Calculated properties

full matrix elements in PBEsol, on HSE06's bands predicts that orthorhombic BeSiN2 (Pna21) has a hole mobility μ_h (full matrix elements) of 75 cm²/Vs.

r²SCAN predicts that MgIn2O4 (Imma) has a shear modulus μ of 59 GPa and an E of 156 GPa.

r²SCAN predicts that Sm3GaO6 (Cmc21) (remark: with a line 88% as strong at 336 cm⁻¹) has a phonon frequency ω of the strongest Raman-active mode with 120 < ω < 400 cm⁻¹ of 234 cm^-1.

r²SCAN gives Fe6 Ge6 Sc1 (P6/mmm) a maximum on-site magnetic moment of 2.51 Bohr magnetons, a magnetization of 0.00 T, a modulus of the electron spin polarization P(E_F) of 0.00 % and an energy advantage of parallel spin alignment over the best alternative arrangement of -24 meV per magnetic atom. In experiments on it, the ordered moment is 1.52 μB (for Fe, 2 K, powder neutron diffraction).

r²SCAN gives the (10-12) surface of Ti4PN3 (P63/mmc) a γ_surf of 1.97 J m-2.

r2SCAN+rVV10 gives the (010) surface of SnClF (Pnma) a γ_surf of 0.26 J m-2.

r²SCAN gives the (11-20) surface of Zr5CuBi3 (P63/mcm) an electron work function of 3.93 eV.

r2SCAN+U gives Na1 O4 V2 (Pmmn) a shear modulus μ of 43 GPa and an E of 109 GPa.

r²SCAN predicts that the (031) surface of RuIr2 (Immm) has a γ_surf of 2.63 J m-2.

GW (G0W0 from r2SCAN) gives NaCl-type strontia (start: r²SCAN) a theoretical electronic band gap of 5.62 eV. Experimentally, SrO (Fm-3m) has a band gap of 5.7 eV.

r2SCAN, averaged at 300 K, over all directions gives sphalerite-type cadmium telluride an avg. m_h* of 0.60 mₑ. Measurements on it find a hole mass of 0.63 m_e.

AMSET without the carriers' screening of phonons (r2SCAN's bands fitted to HSE06's, with spin-orbit coupling) gives lanthanum(III) molybdate (C2/c) a fraction of electron scattering due to polar phonons in the pure crystal at 900 K of 98 %, an n-type power factor anisotropy at 900 K (AMSET, best-axis peak over worst-axis value at the same doping) of 2.9, a (S²σ)_max along the best-performing axis (n-type, T = 900 K, AMSET) of 1.1 μW/(cm K²), an electrical conductivity at an electron concentration of 10¹⁹ cm⁻³ and 900 K (AMSET) of 0.00 S/cm and an AMSET-calculated mobility at 900 K for an electron concentration of 10¹⁹ cm⁻³ of 0.0 cm²/Vs.

Boltzmann equation in r2SCAN gives LuTaO4 (P2/c) a fraction of the phonon thermal conductivity carried by interband tunneling at 300 K (r2SCAN BTE) of 7.14 %, a κ_ph anisotropy ratio (max/min, 300 K, r2SCAN-BTE) of 2.03, a κ_lat along the lowest-conductivity axis (T = 300 K, r²SCAN) of 2.97 W/(m·K), an average relative linewidth ⟨Γ/ω⟩ at 300 K from the r2SCAN phonon Boltzmann equation of 2.28 % and a BTE-calculated mean phonon thermal conductivity κ_ph at 300 K using the r²SCAN functional of 4.77 W/(m·K).

r²SCAN predicts that CdGeN2 (Pna21) has a lattice thermal conductivity along the a axis at 300 K from the Boltzmann transport equation with r2SCAN of 23.39 W/(m·K), a lattice thermal cond. κ_latt ∥ b (T = 300 K, r2SCAN, Boltzmann eq.) of 27.46 W/(m·K), a lattice contribution to the c-axis thermal conductivity at 300 K from Boltzmann transport theory at the r2SCAN level of 27.34 W/(m·K), a MFP below which phonons contribute 50% of κ_lat at 300 K (r²SCAN, BTE) of 488.6 nm, an isotopically pure average lattice thermal conductivity at 300 K (r2SCAN, BTE) of 26.94 W/(m·K) and a four-phonon scattering fraction for heat-carrying modes at 300 K from the Boltzmann transport equation with r2SCAN of 4.1 %.

HSE06 predicts that Ba3 Ce1 S7 (Imm2) has a theoretical minimum vertical gap between the valence and conduction bands of 2.12 eV.

r²SCAN predicts that Rh4 Ru1 (R-3m) has a total magnetic moment per atom of 0.00 μB per atom.